According to r2SCAN+rVV10, tetragonal perovskite BaPbO<sub>3</sub> (+2% biaxial strain in the (100) plane) has a cell volume per atom of 15.9 Å³ per atom. When unstrained BaPbO3 (C2/m) is measured, the volume is 15.47 Å³/atom (diffraction). At the AM05 level, cubic NbIr<sub>3</sub> (Pm-3m, no. 221) shows a cell volume per atom of 14.6 Å³ per atom. In the lab, it shows a volume of 14.72 Å³/atom (diffraction). According to HISS+SOC, Cu2CdSnSTe3 (Cm) (at 0.5 GPa) has a cell volume per atom of 27.4 Å³ per atom. According to HSE03, trigonal InAu<sub>2</sub>ZnGa (P3m1, no. 156) (remark: doubtful: it relaxed to a cell whose proportions differ from the given one's by over 8%) has a cell volume per atom of 19.9 Å³ per atom. According to PET-OMat-S (machine-learned potential), tetragonal SrRuRhSi<sub>2</sub> (I-4m2, no. 119) has a cell volume per atom of 18.3 Å³ per atom. At the MACE-MPA-0 (machine-learned potential) level, double perovskite Ba<sub>2</sub>LuSbO<sub>6</sub> shows a cell volume per atom of 14.9 Å³ per atom. At the r2SCAN level, cubic CaPdF<sub>6</sub> (Fm-3m, no. 225) shows a cell volume per atom of 17.8 Å³ per atom. As measured, CaPdF6 (R-3) has a volume of 14.18 Å³/atom (diffraction). At the r2SCAN level, tetragonal VCo<sub>3</sub>Al<sub>2</sub> (P4/mmm, no. 123) (+1.2% uniaxial strain along [001]) shows a cell volume per atom of 11.6 Å³ per atom. According to HSEsol, AuAgIn4 (P4/mmm) has a cell volume per atom of 23.0 Å³ per atom. According to MACE-MPA-0 (machine-learned potential), tetragonal Ni<sub>2</sub>PdGe (P4/mmm, no. 123) has a cell volume per atom of 12.7 Å³ per atom. At the BLYP level, cubic Cu<sub>6</sub>AsN (Fm-3m, no. 225) shows a cell volume per atom of 19.5 Å³ per atom. At the TM level, orthorhombic Al<sub>5</sub>As<sub>3</sub>Sb<sub>2</sub> (Imm2, no. 44) (+1% biaxial strain in the (001) plane) shows a cell volume per atom of 25.2 Å³ per atom. According to SevenNet-0+D3(BJ) (machine-learned potential), monoclinic Ca<sub>2</sub>InSbO<sub>6</sub> (C2/m, no. 12) has a cell volume per atom of 12.8 Å³ per atom. According to PBEsol, Sn5SSe2Te2 (R3m) has a cell volume per atom of 27.5 Å³ per atom. According to r2SCAN, tetragonal Lu2ZrInO (P4/mmm) has a cell volume per atom of 19.4 Å³ per atom. At the rMS-RPBEl level, rhombohedral V<sub>2</sub>Cu<sub>2</sub>C (R-3m, no. 166) shows a cell volume per atom of 11.6 Å³ per atom. At the PBEsol level, tetragonal ZrZnGa<sub>2</sub> (P4/mmm, no. 123) (at 1.5 GPa) shows a cell volume per atom of 16.0 Å³ per atom. At the PET-MAD-S 1.6 (machine-learned potential) level, tetragonal Nb<sub>2</sub>Mo<sub>5</sub>W (I4/mmm, no. 139) shows a cell volume per atom of 16.2 Å³ per atom. At the PBEsol level, orthorhombic Li<sub>5</sub>AgCu<sub>4</sub> (Cmmm, no. 65) shows a cell volume per atom of 13.4 Å³ per atom. At the MACE-MPA-0 (machine-learned potential) level, orthorhombic GaAuO<sub>3</sub> (Cmmm, no. 65) shows a cell volume per atom of 12.2 Å³ per atom. At the SevenNet-0 (machine-learned potential) level, trigonal Cs<sub>3</sub>Cl<sub>2</sub>I (P-3m1, no. 164) shows a cell volume per atom of 48.4 Å³ per atom. At the AM05 level, orthorhombic GeSi<sub>2</sub> (Fddd, no. 70) shows a cell volume per atom of 15.8 Å³ per atom. At the mBEEF level, tetragonal InGa<sub>3</sub>P<sub>2</sub>Sb<sub>2</sub> (P-4m2, no. 115) shows a cell volume per atom of 25.9 Å³ per atom. According to PET-OMat-S (machine-learned potential), tetragonal WRh (P4/mmm, no. 123) has a cell volume per atom of 14.9 Å³ per atom.